DFT results

HSEsol run on Y4Cu2ZnGa in R-3m finished: volume = 21.6 Å³/atom
DFT-HSE06 run on zircon LuVO4, +1.5% isotropic strain within the (001) plane finished: volume = 13.2 Å³/atom [observed: unstrained LuVO4 (I41/amd): volume = 12.80 Å³/atom (298 K, diffraction)]